compound; space group; case; measured; theory; average volume per atom [Å³ per atom]
Y2La2Ge2O; #139; -; -; LDA; 23.0
AlB2-type CrB2; -; -; volume = 7.82 Å³/atom (diffraction); OFR2; 7.7
GaAlTl4La6; #12; -; -; r2SCAN+SOC; 30.0
CuAgBa2Te2F2; #115; -; -; SevenNet-l3i5 (machine-learned potential); 24.7
Ti2GaN; R-3m; at 10 GPa; -; TM; 12.2
BiLaNa2SeS3; #6; -; -; optB88-vdW; 25.9
GaB2N2As; #156; -; -; LDA; 11.0
Ga8P5Sb3; Pm; -; -; PBEsol; 23.0